Q: What does r2SCAN give for RhTeBr in P3m1 (remark: doubtful)?
A: The reciprocal of the direction-averaged inverse hole effective mass is 1.514 m_e.

Task: estimate the r2SCAN result for the point defect $\mathrm{V_{Co}}$ (q = 0) in WCoLaNaO$_6$ in P2$_1$/m (40-atom simulation cell).
Answer: mean radial shift ⟨Δr⟩ of the defect's first neighbours (negative if inward) 0.110 angstrom and max. displacement of host atoms 0.284 angstrom

Q: What does WC give for Al$_4$Cu$_3$Co(110) surface in P4/mmm (10.3 Å slab)?
A: The electronic DOS in a window of about ±0.2 eV centered on the Fermi energy is 0.347 states/eV per atom, the spin polarization ratio near the Fermi energy is -11.07 % and the largest on-site spin moment is 0.459 μB.

Q: What does r2SCAN give for Al$_3$PAs$_2$ in I$\bar{4}$m2?
A: The computed E$_g$ is 1.80 eV.

Q: What does PBEsol give for Ga$_2$Ag$_3$Sc$_2$(100) surface in Cmmm (10.3 Å slab)?
A: The surface energy is 1.26 J m⁻².

Q: What does PET-OMat-S (machine-learned potential) give for Pt$_5$Co$_3$Fe$_2$(110) surface in P4/mmm (5.7 Å slab)?
A: The surface energy is 2.20 J m⁻².

Q: What does PBEsol give for SmN in Fm$\bar{3}$m?
A: The cell parameter a is 4.958 angstrom, the D$_{calc}$ is 8.956 g cm⁻³, the mean nearest-neighbour (NN) spacing is 2.479 angstrom and the mean nearest-neighbour (NN) distance of samarium for a coordination number of 6 is 2.479 angstrom.
Experimentally, SmN (Fm-3m) has a = 5.048 Å (powder X-ray diffraction) and a density of 8.5 g/cm³ (cubic, theoretical (fully dense) density).

Q: What does r2SCAN give for Zr$_2$Bi$_4$AgLi$_3$O$_8$Se$_4$ in C222?
A: The reciprocal of the direction-averaged inverse hole effective mass is 0.627 m_e.

Q: What does r²SCAN+D3(BJ) give for Sn$_2$GeSSe$_5$ in Cm?
A: The D$_{calc}$ is 5.499 g cm⁻³, the mean nearest-neighbour (NN) spacing is 2.551 angstrom, the cell parameter a is 6.439 angstrom, the length of lattice vector b is 11.18 angstrom, the lattice parameter c is 6.184 angstrom and the β (conventional cell) is 90.67 degrees.

Q: What does HSE06 give for the point defect $\mathrm{Nb_{Sc}}$ in GaFe$_4$Sc in F$\bar{4}$3m (substituted fraction x = 1/4) (remark: doubtful)?
A: The M$_{tot}$ per cell is 40.58 μB.

Q: What does r2SCAN give for Mo substituting for Hf in Hf2S in P63/mmc (1 in 16)?
A: The energy of substitution is 2.11 eV.

Task: estimate the PBEsol result for SnCaBa(001) surface in Pnma (19.1 Å slab).
Answer: valence band maximum below the vacuum level 2.46 eV

Q: What does HSE06+D3(BJ) give for the point defect $\mathrm{V_{Sn}}$ (q = 0) (next to 3 S and 3 Se) in Sn$_2$Hf$_2$S$_7$Se in P3m1 (pure-element reservoirs, 36-atom supercell) (remark: doubtful: it includes the strain energy of another functional's geometry)?
A: The formation energy is 3.21 eV.

Task: estimate the HISS result for the point defect $\mathrm{N_{i}}$ (q = 0) in Pt$_{14}$FeTa in P4/mmm (32-atom simulation cell).
Answer: M$_{tot}$ per cell 15.93 μB and largest on-site spin moment 3.898 μB

Q: What does PBEsol give for the (11-20) surface of Ti4InSiC2 in P-6m2 (6.1 Å film)?
A: The electronic DOS in a window of about ±0.2 eV centered on the Fermi energy is 0.682 states/eV per atom.

Task: estimate the HSE06+D3(BJ) result for KOsOCl4 in C2/m (remark: doubtful).
Answer: largest on-site spin moment 0.473 μB